Simulation summary

Within rigid-ion Morse (force field), BaSrTi2O6 (BST50) (Fm-3m, no. 225) ((1+1) SL) is found to have a V/N of 12.5 Å^3/atom.
Co3Ir (P63/mmc, no. 194) was studied in PET-OMat-S (machine-learned potential), where its V/N equals 11.8 Å^3/atom.
Pd (palladium) (Fm-3m, no. 225) was studied in r²SCAN+rVV10, where its V/N equals 14.8 Å^3/atom. In experiments on it, the volume is 14.71 Å³/atom (diffraction).
Ti2MoWC2 (P3m1, no. 156) ((1+1) SL) was studied in PBEsol, where its V/N equals 12.3 Å^3/atom.
Within GFN1-xTB (tight binding), CoNiSi4 (P4/mmm, no. 123) ((1+1) SL) is found to have a V/N of 14.2 Å^3/atom.
CsSnClI2 (Pmmm, no. 47) was studied in SevenNet-l3i5 (machine-learned potential), where its V/N equals 44.1 Å^3/atom.
Within PBE, Co2AgPd (P-6m2) (4 + 4 superlattice) is found to have a V/N of 14.0 Å^3/atom.
Mn6AgZnCN (P4/mmm, no. 123) ((2+2) SL) was studied in PBEsol, where its V/N equals 11.0 Å^3/atom.
Within PBE, ScGaAlBP4 (Pm) (1 + 1 superlattice) is found to have a V/N of 19.2 Å^3/atom.
HgZnSSe (R3m, no. 160) was studied in Stillinger-Weber (force field), where its V/N equals 24.0 Å^3/atom.
Within SevenNet-l3i5 (machine-learned potential), Ni2MnFe (P-6m2, no. 187) ((4+4) SL) is found to have a V/N of 10.9 Å^3/atom.
Within r²SCAN+rVV10, LaYNi2C4 (Pmm2, no. 25) ((2+2) SL) is found to have a V/N of 12.9 Å^3/atom.
Within PBE, AlGaAsP (Pmm2, no. 25) ((2+2) SL) is found to have a V/N of 22.2 Å^3/atom.
Within PBEsol, CoPd (P-6m2) (1 + 1 superlattice) is found to have a V/N of 12.8 Å^3/atom.
Within PET-OMAD-S (machine-learned potential), CuIr (P4/mmm, no. 123) ((3+3) SL) is found to have a V/N of 12.8 Å^3/atom.
3R-tungsten diselenide (R3m, no. 160) was studied in GFN1-xTB (tight binding), where its V/N equals 18.8 Å^3/atom. Measurements on WSe2 (P63/mmc) find a volume of 20.26 Å³/atom (diffraction).
Within BLYP+D3, MgZnSe2 (Pmc21) (1 + 1 superlattice) is found to have a V/N of 24.8 Å^3/atom.
Within PET-MAD-S 1.6 (machine-learned potential), Hf2WMoSi4 (Pmm2, no. 25) is found to have a V/N of 16.3 Å^3/atom.
NaCuIn2I8 (P3m1) (1 + 1 superlattice) was studied in PBE+D3(BJ), where its V/N equals 33.0 Å^3/atom.
Co3SiGe (P3m1) (2 + 2 superlattice) was studied in PBEsol, where its V/N equals 12.0 Å^3/atom.
Within PBE, ScTlSeS (P2/m, no. 10) ((1+1) SL) is found to have a V/N of 25.2 Å^3/atom.
MgInNb6 (P-4m2, no. 115) ((2+2) SL) was studied in PBEsol, where its V/N equals 17.9 Å^3/atom.
TiNbCN (P3m1, no. 156) was studied in r²SCAN+rVV10, where its V/N equals 10.4 Å^3/atom.
Within GFN1-xTB (tight binding), hexagonal diamond silicon is found to have a V/N of 22.0 Å^3/atom. Measurements on Si (Fd-3m) find a volume of 20.02 Å³/atom (diffraction).
Within MACE-MPA-0+D3(BJ) (machine-learned potential), SiSe2 (silicon diselenide) (Ibam, no. 72) is found to have a V/N of 28.5 Å^3/atom. When it is measured, the volume is 28.28 Å³/atom (diffraction).
Within PBE, In2GaAlAs4 (Pm) is found to have a V/N of 26.6 Å^3/atom.
Within PET-MAD-S 1.6 (machine-learned potential), Pt2GeSi (Pmc21, no. 26) is found to have a V/N of 15.8 Å^3/atom.
Within MACE-MPA-0 (machine-learned potential), Cd2MnNiO4 (P3m1, no. 156) ((2+2) SL) (remark: not the ground state) is found to have a V/N of 15.0 Å^3/atom.
Within MACE-MPA-0 (machine-learned potential), Ge3Sn (P3m1) is found to have a V/N of 26.3 Å^3/atom.
Heusler Co2MnSb was studied in PBE, where its V/N equals 13.6 Å^3/atom.
BaSrHfZrO6 (F-43m) (1 + 1 superlattice) was studied in PBEsol, where its V/N equals 14.2 Å^3/atom.
IrNi2Cu3 (P3m1, no. 156) was studied in SevenNet-0 (machine-learned potential), where its V/N equals 12.2 Å^3/atom.